PET-MAD-S 1.6 (machine-learned potential) run on trigonal Cd3Hg3SSe5 (P3m1, no. 156), bromine at the selenium position (site 3 of 5), substituted fraction x = 1/15 finished: substitution energy = -0.3 eV
HSE06@PBE run on W2MoS3Se3 (Cm), sheet, 2 layers finished: theoretical smallest direct gap = 2.125 eV
HSE06@PBE run on 4H-SnS2 (P63mc, no. 186), two-dimensional (2D) nanosheet, 2-layer finished: ionization energy = 7.3 eV; vs measured: SnS2 (P-3m1): ionisation energy = 6.44 eV (single crystal, 300 K, slight surface contamination, possible band bending, XPS)
r2SCAN run on (0001) hexagonal WSi2 surface (P6222, no. 180), film thickness 11.1 Å (remark: doubtful: it includes the strain energy of another functional's geometry) finished: surface energy = 2.0 J/m²
PBEsol run on Ta4VC5 (Immm), (010) surface, 8.8 Å film finished: mean distance to the nearest neighbour = 2.098 Å, distance between the film's outermost nuclei = 6.748 Å, shortest distance between two atoms = 1.963 Å
rVV10 run on monoclinic HfZrS3Te (Cm, no. 8), two-dimensional (2D) nanosheet, 1 ML finished: cleavage energy = 0.3 J/m²
WC run on 2H-TaS2 (P63/mmc, no. 194), two-dimensional (2D) nanosheet, 1 ML finished: work function = 6.0 eV; vs measured: TaS2 (P63/mmc): work function = 5.6 eV
WC run on TaWS4, two-dimensional (2D) nanosheet finished: density of states within about 0.4 eV of the Fermi level = 0.409 states/eV per atom
LDA run on triclinic HfZrBr2Cl6 (P1, no. 1) finished: highest zone-centre vibration of the computed cell = 402.8 cm⁻¹
HSE03 run on Al4AsSb3 (Cm), (010) surface, 10.7 Å film finished: ionization energy = 5.3 eV
r2SCAN run on In3PSb2 (P3m1), Ge substituting for Sb (site 2 of 2), 25% Ge finished: density of states within about 0.4 eV of the Fermi level = 0.210 states/eV per atom
PBE run on rutile SnO2 (P42/mnm), (100) surface, 12.1 Å film finished: electron affinity = 6.7 eV; vs measured: SnO2 (P42/mnm): electron affinity = 4.9 eV